Simulation summary

| compound | symmetry | case | experimental value | functional | remark | result |
|---|---|---|---|---|---|---|
| orthorhombic Al3Ga2Sb3As2 | Imm2, #44 | - | - | HSE06 | - | calculated bandgap 1.35 eV |
| orthorhombic GaRu3NbTi | Amm2, #38 | [001] axis strained uniaxially by +3% | - | HSEsol | - | V/N 14.3 Å³ per atom |
| cubic AlSrF6 | Fm-3m, #225 | (001) plane strained biaxially by +2.4% | - | PET-MAD-S 1.6 (machine-learned potential) | without LO-TO splitting | highest phonon wavenumber at q = 0 (without LO–TO splitting) 608 cm⁻¹ |
| Heusler MnCo2Sb | - | at 6 GPa | - | HSE06 | - | net magnetic moment μ 1.50 μB/atom |
| monoclinic Ca2O2BrCl2 | C2/m, #12 | - | - | optB86b-vdW | - | DOS near E_F (about ±0.4 eV) 0.345 states/eV per atom |
| rhombohedral In4As3Sb | R3m, #160 | (0001) plane strained biaxially by -1.5% | - | PBEsol | - | V/N 29.1 Å³ per atom |
| TaNi2Al | Fm-3m | -0.5% biaxial strain in the (001) plane | - | HSE06 | - | frequency of the lowest Γ-point optical mode (negative values denote imaginary frequencies) 132.6 cm⁻¹ |
| trigonal CoSrO6Br | P312, #149 | +1% axial strain along [0001] at fixed cross-section | - | r2SCAN | - | frequency of the lowest Γ-point optical mode (negative values denote imaginary frequencies) 121.9 cm⁻¹; mean high-frequency relative permittivity 5.099; directionally averaged long-wavelength refractive index 2.258 |
| cubic Fe4VMg | F-43m, #216 | - | - | PBEsol | doubtful; without LO-TO splitting | highest phonon wavenumber at q = 0 (without LO–TO splitting) 409 cm⁻¹ |
| tetragonal Ca5Se4Te | I4/m, #87 | (001) plane strained biaxially by -3% | - | r2SCAN | - | frequency of the lowest Γ-point optical mode (negative values denote imaginary frequencies) 75.10 cm⁻¹; mean high-frequency relative permittivity 5.391; directionally averaged long-wavelength refractive index 2.322; signed birefringence (n_ε − n_ω) -0.023 |
| RuWCN | I41md | on the lattice of TiWCN | - | HSE06 | - | calculated bandgap 0.00 eV |
| orthorhombic K5ClI4 | Immm, #71 | - | - | rev-vdW-DF2 | - | calculated bandgap 3.76 eV |
| ZrSn2Ga | I4/mmm | - | - | LDA | - | frequency of the lowest Γ-point optical mode (negative values denote imaginary frequencies) 79.90 cm⁻¹ |
| trigonal Zn2Cd2SSe3 | P3m1, #156 | - | - | Stillinger-Weber (force field) | - | G_H 33.60 GPa; E_VRH 85.77 GPa; C11 115.7 GPa; C12 42.87 GPa; C13 37.01 GPa; C33 110.7 GPa |
| stannite CdCu2SiTe4 | - | - | - | r2SCAN | without LO-TO splitting | highest phonon wavenumber at q = 0 (without LO–TO splitting) 350 cm⁻¹ |
| rhombohedral AlN | R3m, #160 | - | AlN (P63mc): formation enthalpy = -318 kJ/mol (298 K, Kubaschewski thermochemical tables) | r2SCAN+D3(BJ) | - | E_form -1.66 eV/atom |